Computed values

compound; space group; system; theory; remark; result; lab value
tetragonal barium metatantalate; P4/mmm, tetragonal; -; r2SCAN+rVV10; -; "density ρ 7.82 g/cc; cohesive energy Ec 7.27 eV/atom"; BaTa2O6 (hexagonal, P6/mmm): density 7.65 g/cm³ (experimental density)
Li3CuO2; Ibam; -; rev-vdW-DF2; -; cell volume per atom 9.3 Å3/atom; -
threefold-coordinated oxygen vacancy adjacent to Ti in polar HfO2 at Δμ(O) = −4.5 eV; -; -; VASP (HSE06 single points, Freysoldt); Fermi level 2 eV below the conduction edge; energy cost of forming the defect 1.84 eV; -
CuAlSiTe4; I-4; (001) surface, against: TiO2; r2SCAN+rVV10; -; "VBM depth below vacuum (semi-local functional) 4.66 eV; CBM depth below vacuum (semi-local functional) 3.97 eV"; -
cubic Tl3PaS4; I-43m, cubic; -; r2SCAN+rVV10; -; net spin moment 0.00 μB/atom; -
Gd3Pd7P4; C2/m; -; r²SCAN; -; cell volume per atom 16.9 Å3/atom; volume 16.67 Å³/atom (293 K, diffraction)
Cl–Si(O)(O)–S–Si–Cl dimers at +0.5% strain; -; -; VASP (PBE, initial state); -; Si 2p XPS shift of the right-hand atom 0.70 eV; -
orthorhombic potassium metavanadate; Pbcm, orthorhombic; -; DD-r2SCANH; -; excess of the smallest direct bandgap over the fundamental bandgap at the DD-r2SCANH level 0.00 eV; -
dolomite-type barium titanium borate; -; -; HSE; -; calculated Eg (direct) 4.24 eV; -
monoclinic Sr2Ir2Al(11-1) slab; C2/c, monoclinic; -; GGA-PBE; -; WF 2.67 eV; -
Mg/In co-doped cubic GaN (10^17.3 cm⁻³ Mg, 10^19 cm⁻³ In) annealed at 850 °C after growth at 1400 °C, anion share 1 and a hydrogen pressure of 10^0 bar; -; -; our DFT code (r2SCAN); hydrogen from H2 or its compound with the anion, whichever gives it the lower chemical potential; "electron chemical potential at 300 K 0.169 eV; acceptor binding energy 0.127 eV"; -
orthorhombic rubidium tetrafluoroborate; Pnma, orthorhombic; -; r²SCAN; -; ΔHf -3.25 eV/atom; formation enthalpy -1880 kJ/mol
CeAgSi; P-62m; -; r²SCAN; -; "density ρ 6.98 g/cc; formation energy with respect to competing phases 38 meV/atom; cohesive energy Ec 4.36 eV/atom; density of states at the Fermi energy 0.32 per eV per atom"; -
CoIrP; P4/nmm; -; r²SCAN; -; ΔHf -0.41 eV/atom; -
tetragonal Mo5AlSi9; I4, tetragonal; ISPIN = 1; r²SCAN; -; "density ρ 6.22 g/cc; cohesive energy Ec 5.37 eV/atom; density of states at the Fermi energy 0.313 per eV per atom"; -
KSi3P3; Pmn21; -; r2SCAN+rVV10; -; net spin moment 0.00 μB/atom; -
monoclinic Li2SeO3; C2/m, monoclinic; -; optB86b-vdW; -; ΔHf -1.68 eV/atom; Li2SeO3 (phase not stated): formation enthalpy -1031.8 kJ/mol (298 K, solution calorimetry)
monoclinic AcBO3(001) slab; P21/m, monoclinic; -; r²SCAN; -; E_surf 0.68 J m⁻²; -
tetragonal La2Ir; I4/mcm, tetragonal; -; GGA-PBE; -; net spin moment 0.00 μB/atom; -
trigonal BaBAsO5; P3121, trigonal; -; r²SCAN; -; "density ρ 4.57 g/cc; formation energy with respect to competing phases -22 meV/atom; cohesive energy Ec 5.56 eV/atom"; -
Ca6InAsO2; Fm-3m; -; r²SCAN; -; "density ρ 3.55 g/cc; cohesive energy Ec 4.12 eV/atom; density of states at the Fermi energy 0.01 per eV per atom"; -
orthorhombic RbSnBrCl2; Pnma, orthorhombic; -; r2SCAN+rVV10; -; net spin moment 0.00 μB/atom; -
cubic NaY2Ru(100) slab; Fm-3m, cubic; -; r2SCAN+rVV10; -; E_surf 0.65 J m⁻²; -
tetragonal silver tungsten sulfide; I-42m, tetragonal; -; r2SCAN+rVV10; -; cell volume per atom 23.9 Å3/atom; -
pyrochlore yttrium pyrogermanate; Fd-3m, cubic; -; r²SCAN; -; cell volume per atom 11.1 Å3/atom; Y2Ge2O7 (P41212): volume 13.02 Å³/atom (diffraction)
trigonal TiTeSe; P3m1, trigonal; -; optB86b-vdW; -; "interlayer sliding barrier 0.91 meV Å⁻²; sliding energy barrier (higher value if there are two interlayer gaps) 1.57 meV Å⁻²"; -
Rb4GeO4; C2/c; -; HSE; -; calculated Eg (direct) 4.20 eV; -
rhombohedral NaHgF3; R3c, rhombohedral; -; r²SCAN; -; ΔHf -2.13 eV/atom; -
trigonal Y2CF2; P-3m1, trigonal; -; HSE; -; ΔHf -2.58 eV/atom; -
trigonal NaBaPO4; P3m1, trigonal; -; r²SCAN; -; "density ρ 4.29 g/cc; formation energy with respect to competing phases -4 meV/atom; cohesive energy Ec 5.41 eV/atom"; NaBaPO4 (phase not stated): density 4.27 g/cm³ (Eu-doped)
ScIr2Si2; I4/mmm; -; r²SCAN; -; ΔHf -1.06 eV/atom; -
tetragonal LaCuBi2; P4/nmm, tetragonal; -; GGA-PBEsol; -; ΔHf -0.58 eV/atom; -